Task: estimate the HSE06 result for BiKSe₂ (space group #160) (at p = 1.5 GPa).
Answer: calculated band gap 1.7 eV
As measured, BiKSe2 (R-3m) at ambient pressure has a band gap of 1.09 eV (powder, diffuse reflectance).

Task: estimate the PBEsol result for Sc2ZnO4 (space group R3m) (at 4 GPa).
Answer: calculated band gap 2.7 eV

Task: estimate the HSE06 result for CaAl2O4 (space group P6322).
Answer: calculated band gap 4.8 eV

Q: What does DD-RSH-CAM give for B-type yttrium oxide (uniaxially strained by +1.5% along [100])?
A: The calculated band gap is 7.1 eV.
In experiments on unstrained Y2O3 (Ia-3), the band gap is 5.6 eV (approximate value).

Q: What does GFN1-xTB (tight binding) give for B₄N₂PAs (space group #160)?
A: The calculated band gap is 0.4 eV.

Task: estimate the PBEsol result for GaS (gallium(II) sulfide) (space group #58) (remark: doubtful).
Answer: calculated band gap 2.0 eV
In experiments on GaS (phase not stated), the band gap is 2.5 eV (indirect, bulk).

Task: estimate the HISS result for MgSn5 (space group P-62m).
Answer: calculated band gap 0.0 eV

Q: What does WC give for PtPd₂MnO₆ (space group #65) (+0.75% isotropic strain within the (001) plane)?
A: The calculated band gap is 0.0 eV.

Q: What does HSEsol give for ordered Hf₀.₅Ti₁.₅C (space group #6)?
A: The calculated band gap is 0.0 eV.

Q: What does PBEsol+DMFT give for Fe3Co4Ge (space group P4/mmm) (at 2 GPa)?
A: The calculated band gap is 0.0 eV.

Q: What does evGW@r2SCAN give for cadmoselite (cadmium selenide) (uniaxially strained by +2% along [1-100])?
A: The calculated band gap is 1.6 eV.
As measured, unstrained CdSe (hexagonal, P63mc) has a band gap of 1.8 eV.

Q: What does GW (G0W0@PBE) give for ordered Ga₀.₂₅Al₀.₇₅N (space group #160) (+2% equibiaxial strain in (0001), other strain components zero)?
A: The calculated band gap is 4.1 eV.
Experimentally, Ga0.25Al0.75N (alloy, wurtzite, P63mc) has a band gap of 5.25 eV (film, 300 K, deep-UV photoluminescence).